Simulation summary

Q: What does DFT-PBEsol give for PbSrTi2O6 in P4mm (+3% uniaxial strain along [110])?
A: The lattice constant a is 3.947 Å, the lattice constant c is 7.806 Å, the density is 6.649 g/cm³, the mean distance to the nearest neighbour is 2.075 Å, the shortest distance from O to its first shell of neighbours is 1.854 Å and the longest distance from O to its first shell of neighbours is 2.043 Å.

Task: estimate the r²SCAN+D3(BJ) result for demicheleite-(Br) (BiSBr) (+2.4% axial strain in the [010] direction).
Answer: lattice constant a 8.219 Å, lattice constant b 4.157 Å, lattice constant c 9.703 Å, density 6.431 g/cm³, mean distance to the nearest neighbour 2.743 Å and shortest distance from S to its first shell of neighbours 2.598 Å
Experimentally, BiSBr (Pnma) has a = 8.155, b = 4.064, c = 9.86 Å (powder X-ray diffraction, on the paper's own axes). Experimentally, unstrained BiSBr (Pnma) has a density of 6.83 g/cm³ (298 K, X-ray).

Task: estimate the DFT-PBE result for the lanthanum nickel zinc silicide LaNiZnSi in Cmmm, No. 65.
Answer: lattice constant a 4.160 Å, lattice constant b 16.94 Å, lattice constant c 4.336 Å, density 6.327 g/cm³ and mean distance to the nearest neighbour 2.555 Å

Task: estimate the DFT-PBE result for Ca in Fm-3m (at 8 GPa).
Answer: lattice constant a 5.007 Å, density 2.120 g/cm³ and mean distance to the nearest neighbour 3.541 Å
In the lab, Ca (fc cubic, Fm-3m) at ambient pressure shows a density of 1.55 g/cm³ (293 K).

Q: What does DFT-r2SCAN give for KBiO2 in R-3m (at 7.5 GPa)?
A: The lattice constant a is 3.512 Å, the lattice constant c is 18.03 Å, the density is 7.244 g/cm³, the mean distance to the nearest neighbour is 2.462 Å, the shortest distance from K to its first shell of neighbours is 2.667 Å and the longest distance from K to its first shell of neighbours is 2.667 Å.

Q: What does PBE+D3(BJ) give for ZnSiN2 in R3m (-0.8% biaxial strain in the (0001) plane)?
A: The lattice constant a is 3.035 Å, the lattice constant c is 15.62 Å, the density is 4.855 g/cm³, the mean distance to the nearest neighbour is 1.774 Å, the shortest distance from N to its first shell of neighbours is 1.647 Å and the longest distance from N to its first shell of neighbours is 2.095 Å.

Q: What does PBE+D3(BJ) give for the tungsten selenide WSe$_{3}$ in P$\bar{4}$2$_{1}$m, No. 113 (under biaxial strain of -1.6% in the (001) plane)?
A: The lattice constant a is 11.61 Å, the lattice constant c is 3.877 Å, the density is 5.348 g/cm³, the mean distance to the nearest neighbour is 2.310 Å, the shortest distance from W to its first shell of neighbours is 2.267 Å and the longest distance from W to its first shell of neighbours is 2.438 Å.

Q: What does DFT-PBEsol give for the chromium titanium hafnium nitride CrTiHfN$_{3}$ in P3m1, No. 156?
A: The lattice constant a is 3.064 Å, the lattice constant c is 7.173 Å, the density is 9.124 g/cm³ and the mean distance to the nearest neighbour is 2.111 Å.

Q: What does DFT-PBEsol give for the tin arsenide Sn$_{3}$As$_{2}$ in Pn$\bar{3}$m, No. 224 (0.5 GPa)?
A: The lattice constant a is 6.664 Å, the density is 5.677 g/cm³, the mean distance to the nearest neighbour is 2.886 Å, the shortest distance from Sn to its first shell of neighbours is 2.886 Å, the longest distance from Sn to its first shell of neighbours is 2.886 Å and the change in volume is -1.019 %.

Task: estimate the DFT-PBE result for the strontium zirconium ruthenium oxide Sr$_{2}$ZrRuO$_{6}$ in I4/m, No. 87.
Answer: lattice constant a 5.705 Å, lattice constant c 8.166 Å, density 5.792 g/cm³ and mean distance to the nearest neighbour 2.138 Å

Q: What does DFT-PBEsol give for TaBi2SbO10 in P4mm (at 1.5 GPa)?
A: The lattice constant a is 5.438 Å, the lattice constant c is 9.632 Å, the density is 5.134 g/cm³, the mean distance to the nearest neighbour is 1.945 Å, the shortest distance from O to its first shell of neighbours is 1.814 Å and the longest distance from O to its first shell of neighbours is 2.021 Å.

Task: estimate the DFT-PBEsol result for the magnesium cobalt oxide MgCoO$_{2}$ in Pmn2$_{1}$, No. 31 (under biaxial strain of +1% in the (010) plane).
Answer: lattice constant a 3.262 Å, lattice constant b 5.541 Å, lattice constant c 5.159 Å, density 4.105 g/cm³, mean distance to the nearest neighbour 1.957 Å and shortest distance from O to its first shell of neighbours 1.951 Å